Simulation summary

When EuGe2-type barium disilicide (+1.6% strain along [112̄0], no Poisson relaxation) is calculated with SevenNet-l3i5 (machine-learned potential), the strain energy per atom is 1.524 meV atom⁻¹ and the tension-positive uniaxial stress is 1.148 GPa.

We ran DFT (PBEsol) on triuranium octaoxide (P3̄1m) (+3.6% shear, axes [11̄00] and [112̄0]) (remark: doubtful) and found that its N(E) within ~0.4 eV of EF is 1.005 states/eV per atom and its spin polarization near the Fermi level is 62.65 %.

When Ag₂CdSiS₃Te (Cm) (biaxially strained by +2.4% in the (001) plane) is calculated with hybrid DFT (HSE06), the theoretical Eg is 1.46 eV.

We ran N12 on Ir₂Pb (Pnma) and found that its enthalpy of formation is 0.47 eV per atom.

We ran hybrid DFT (HSE06) on Rh4Ni3PtGe4 (P-43m) (at 6 GPa) and found that its mean atomic volume is 14.2 Å³ per atom.

We ran DFT (PBEsol) on CrPt₅ (P4/mmm) and found that its mean atomic volume is 14.4 Å³ per atom.

When Al₅GaSb₅As (P1) is calculated with DFT (r2SCAN), the CBM effective mass is 0.17 m₀.

We ran DFT (PBEsol) on FeCo₃Ni (Pmm2) (with the lattice vectors of IrCo₃Ni) (remark: doubtful: the cells may be in different spin or electronic states, so their differences needn't come from the stated change) and found that its net magnetic moment μ is 0.57 μB per atom.

When KTlAu2I4 (I222) is calculated with DFT (r2SCAN), the mean atomic volume is 39.5 Å³ per atom.

When KNbS2 (P-6m2) is calculated with vdW-DF-C09 (remark: without LO-TO splitting), the top zone-centre optical mode is 417 cm-1.

We ran MACE-MPA-0 (machine-learned potential) on MgIn₂SnO₆ (P6̄m2) and found that its enthalpy of formation is -1.81 eV per atom.

We ran MACE-MPA-0 (machine-learned potential) on CaZn₃In (I4mm) and found that its mean atomic volume is 21.4 Å³ per atom.

When UB₂C (R3̄m) is calculated with DFT (r2SCAN) (remark: doubtful), the enthalpy of formation is -0.51 eV per atom.

When molybdenum disulphide (R3̄m) is calculated with r2SCAN+SOC (remark: doubtful: it includes the strain energy of another functional's geometry), the enthalpy of formation is -0.70 eV per atom. When MoS2 (P63/mmc) is measured, the formation enthalpy is -276.1 kJ/mol (single crystal, 298 K).

When Pb₃SnHgTe₅ (R3m) is calculated with optB88-vdW (remark: doubtful: it includes the strain energy of another functional's geometry), the enthalpy of formation is -0.33 eV per atom.

When SbNO (Cc) is calculated with GLLB-SC, the theoretical min. direct gap is 3.561 eV.

When rhombohedral barium bismuthate is calculated with DFT (PBEsol), the density is 7.989 g cm⁻³, the mean nearest-neighbour (NN) spacing is 2.260 Å, the a-axis lattice constant is 6.181 Å, the cell length c is 14.87 Å and the shortest Bi nearest-neighbor distance is 2.137 Å. Experiment gives it a = 6.179, c = 15.039 Å (diffraction). Experiment gives BaBiO3 (orthorhombic) a density of 7.88 g/cm³.

We ran GW (G0W0 from HSE06) on ZrMoWO8 (Cm) and found that its theoretical Eg is 5.04 eV.

When YPtP (P6̄m2) is calculated with vdW-DF2, the enthalpy of formation is -1.28 eV per atom.

We ran r2SCAN-L on CaTlO₆I (P312) (remark: doubtful) and found that its hole eff. mass (directional harmonic avg.) is 5.563 m₀.

We ran DFT-LDA on TiNi₇ (P6̄m2) and found that its mean atomic volume is 10.5 Å³ per atom.

We ran rVV10 on C₂H₆N₁₀S₂ (P1̄) and found that its mean atomic volume is 10.6 Å³ per atom.

When Sc₄Sb₂PTe (P4/mmm) is calculated with DFT (PBEsol), the elastic stiffness coefficient c33 is 183.8 GPa, the elastic stiffness coefficient c44 is 30.75 GPa, the νH is 0.260, the polycrystalline longitudinal elastic wave velocity vl is 5.125 km s⁻¹, the transverse wave speed cT in a polycrystalline solid is 2.917 km s⁻¹ and the θD from the mean sound velocity is 340.0 K.

When PtAgO₂ (P2/m) is calculated with hybrid DFT (HSE06), the theoretical min. direct gap is 1.933 eV.